Crystal, Space group, Case, Theory, Remark, Calculated band gap [eV], experimental value
WMoS2Se2, "Cm, No. 8", -, GW (G0W0@PBEsol), -, 1.14, "WMoS2Se2 (alloy, P63/mmc): optical gap = 1.74 eV (nanostructure, UV-Vis absorbance)"
AlB3N4, "Pmm2, No. 25", at 3 gigapascals, PBE+D3(BJ), -, 2.21, -
NaCl-type hafnium monocarbide, -, at 15 gigapascals, DFT (PBE), -, 0.00, -
K2CdF2Cl2, "P4/mmm, No. 123", -, r2SCAN+rVV10, -, 4.03, -
HfO2, Pca21, -, DFT (PBE), -, 4.55, HfO2 (phase not stated): band gap = 5.8 eV (approximate)
cubic perovskite CsHgF3, -, -, GW (G0W0@PBEsol), -, 2.51, -
AlGe2TaO6, "Fm-3m, No. 225", at 5 gigapascals, HSE06@PBE, -, 3.17, -
SnHfGe2, R3m, -, PW91, -, 0.00, -
GaAl3N4, "Pm, No. 6", +2% (010) biaxial strain, DFT-LDA, -, 3.32, "Al0.75Ga0.25N (alloy, wurtzite, P63mc): band gap = 5.25 eV (film, 300 K, deep-UV photoluminescence)"
Co2HfSi2, "I4/mmm, No. 139", +2.4% strain applied along the [001] axis, WC, -, 0.00, -
GaB2N2P, "Imm2, No. 44", -, DFT (PBEsol), -, 0.00, -
bixbyite yttrium(III) oxide, -, -, DFT (PBE), -, 4.28, band gap = 5.6 eV (approximate)
tantalum monophosphide (TaP), "P-6m2, No. 187", -, r2SCAN meta-GGA, -, 0.00, "TaP (I41md): band gap = 0 eV (metallic, no gap)"
BaCu3O4, "Cmmm, No. 65", "under biaxial strain of +3% in the (001) plane, other dimensions fixed", DFT (PBE), -, 0.00, -
GaP, R-3m, -, GW (G0W0@PBEsol), -, 1.28, GaP (phase not stated): band gap = 2.3 eV (rounded value)
Cd3Se2Te, "P3m1, No. 156", "[1-100], [11-20] shear strain component = +3.6%", PBE0, "doubtful: the step to a band edge, which was taken from another method's bands, may not hold here", 1.19, -